Task: estimate the Stillinger-Weber (force field) result for rhombohedral ordered Cd₀.₅Hg₀.₅S [R3m, #160].
Answer: volume 25 Å³ per atom

Q: What does DFT (r2SCAN) give for Lu3Ru2Ge3 [Cmcm]?
A: The volume is 19 Å³ per atom.

Task: estimate the DFT (PBEsol) result for tetragonal Pb₂FeTaO₆ [I4/m, #87] (remark: not the ground state).
Answer: volume 13 Å³ per atom

Task: estimate the DFT (r2SCAN) result for tetragonal TiPd₂Sn [I4/mmm, #139].
Answer: volume 16 Å³ per atom

Q: What does DFT (r2SCAN) give for orthorhombic ZrWSi [Fmmm, #69]?
A: The volume is 17 Å³ per atom.

Q: What does DFT (r2SCAN) give for monoclinic SrLiBiTe₃ [P2₁/m, #11]?
A: The volume is 33 Å³ per atom.

Q: What does DFT (r2SCAN) give for tetragonal ordered PbSe₀.₄Te₀.₆ [I4/mmm, #139]?
A: The volume is 33 Å³ per atom.

Task: estimate the DFT (PBEsol) result for rock-salt VN.
Answer: volume 8 Å³ per atom
Experiment gives it a volume of 8.82 Å³/atom (293 K, diffraction).

Task: estimate the PET-MAD-S 1.6 (machine-learned potential) result for cubic Ga₄BiSb₃ [P-43m, #215].
Answer: volume 30 Å³ per atom

Task: estimate the DFT (r2SCAN) result for rock-salt YSe.
Answer: volume 24 Å³ per atom
When it is measured, the volume is 23.19 Å³/atom (diffraction).

Q: What does DFT (PBEsol) give for ZnGa2SeTe3 [P1]?
A: The volume is 28 Å³ per atom.

Task: estimate the DFT (PBEsol) result for orthorhombic Rb₂GeClBr₃ [Immm, #71].
Answer: volume 34 Å³ per atom

Task: estimate the SevenNet-0 (machine-learned potential) result for Sc2Cu6Ge [C2/m] (remark: doubtful: it relaxed to a cell whose proportions differ from the given one's by over 8%).
Answer: volume 15 Å³ per atom

Q: What does SevenNet-0+D3(BJ) (machine-learned potential) give for monoclinic ordered Al₀.₅Ga₀.₅NbO₄ [Cm, #8]?
A: The volume is 12 Å³ per atom.

Task: estimate the rev-vdW-DF2 result for Sc4Se3S3 [C2/m].
Answer: volume 22 Å³ per atom

Task: estimate the SevenNet-0 (machine-learned potential) result for cubic CeSn₃S₈ [Pm-3m, #221].
Answer: volume 22 Å³ per atom